| Crystal | Symmetry | Case | Theory | Remark | Result | experiment |
|---|---|---|---|---|---|---|
| tetragonal AgScSiSe4 | I-4, #82 | - | r2SCAN meta-GGA | - | volume per atom 26 Å³ per atom | - |
| rhombohedral YCd2NbO6 | R3, #146 | - | DFT-LDA | - | E_form -2.6 eV atom⁻¹ | - |
| rhombohedral SrPdNiZn | R3m, #160 | - | MACE-MPA-0 (machine-learned potential) | - | volume per atom 22 Å³ per atom | - |
| trigonal WNbAl10 | P312, #149 | - | PET-OMat-S (machine-learned potential) | - | lowest zone-center optical phonon frequency (negative if imaginary) 134.1 cm^-1 | - |
| monoclinic NaLi3Be2S4 | Cm, #8 | 8 GPa | r2SCAN meta-GGA | - | calculated bandgap 4.7 eV | - |
| KLiSnS2 | C2/m | - | DFT (PBEsol) | - | volume per atom 26 Å³ per atom | - |
| Ca2CdSeO6 | R-3 | - | HSE06 hybrid DFT | - | calculated bandgap 3.2 eV | - |
| trigonal Na3HCl2 | P-3m1, #164 | - | DFT (PBEsol) | - | orientationally averaged effective hole mass (harmonic average) 2.046 m0; VRH shear modulus G 13.39 GPa; aggregate Young's modulus Y (VRH) 33.83 GPa; elastic constant C11 39.40 GPa; elastic constant C12 17.51 GPa | - |
| orthorhombic PdAl | Pmmn, #59 | using the NiAl cell parameters | EAM (force field) | doubtful: it relaxed to a cell whose proportions differ from the given one's by over 8% | lowest zone-center optical phonon frequency (negative if imaginary) 121.7 cm^-1 | - |
| cubic RbGaH4 | F-43m, #216 | (111) plane strained biaxially by +1%, remaining dimensions unchanged | DFT (PBEsol) | - | elastic strain energy 0.247 meV/atom; mean in-plane normal stress in the tension-positive convention 0.227 GPa | - |
| Ag2ZnGeS3Te | Cm | - | r²SCAN+rVV10 | doubtful: it includes the strain energy of another functional's geometry | E_form -0.4 eV atom⁻¹ | - |
| tetragonal Au2HgGeTe4 | I-42m, #121 | uniaxially strained by -0.5% along [100] | DFT (PBEsol) | - | lowest zone-center optical phonon frequency (negative if imaginary) 18.49 cm^-1 | - |
| rhombohedral MgZn3S2Se2 | R3m, #160 | - | r2SCAN meta-GGA | - | lowest zone-center optical phonon frequency (negative if imaginary) -93.02 cm^-1 | - |
| Y3ZnNiCuAl3 | P-6 | - | PET-OMat-S (machine-learned potential) | without LO-TO splitting | top zone-centre optical mode 280 cm^-1 | - |
| orthorhombic TiMo2Co | Imm2, #44 | - | r2SCAN meta-GGA | - | magnetic moment 0.4 μB per atom | - |
| Fr2MgTe2 | Ibam | - | DFT (PBEsol) | - | bulk elastic modulus 16 GPa | - |
| Co4Zn | I4/m | at 12 GPa | r2SCAN meta-GGA | - | cell parameter a 5.510 Å; length of lattice vector c 3.502 Å; density 9.403 g/cc; average nearest-neighbor distance 2.428 Å; shortest center-to-vertex distance in the Zn coordination polyhedron 2.473 Å; distance from zinc to the furthest atom in its first coordination sphere 2.484 Å | - |
| tetragonal NaMnSb | P4/nmm, #129 | uniaxially strained by -0.5% along [100] | DFT (PBEsol) | - | magnetic moment 0.0 μB per atom | - |
| Mg3Hg3S4Se2 | P3m1 | - | r2SCAN meta-GGA | - | volume per atom 25 Å³ per atom | - |
| orthorhombic ScAl3N4 | Amm2, #38 | - | r2SCAN meta-GGA | - | cell parameter a 3.174 Å; b-axis length 6.389 Å; length of lattice vector c 9.013 Å; density 3.306 g/cc; average nearest-neighbor distance 1.915 Å; shortest center-to-vertex distance in the Sc coordination polyhedron 2.023 Å | - |
| Cu3PS4 | P-43m | - | BLYP | - | volume per atom 19 Å³ per atom | Cu3PS4 (Pmn21): volume 17.52 Å³/atom (diffraction) |
| tetragonal Cu3Si | I4/mmm, #139 | - | HSE06 hybrid DFT | - | volume per atom 12 Å³ per atom | - |
| cubic MgRh2In | Fm-3m, #225 | - | DFT (PBEsol) | - | volume per atom 15 Å³ per atom | - |
| tetragonal Co2Pt8ZnCd | I4/mmm, #139 | - | WC | - | magnetic moment 0.4 μB per atom | - |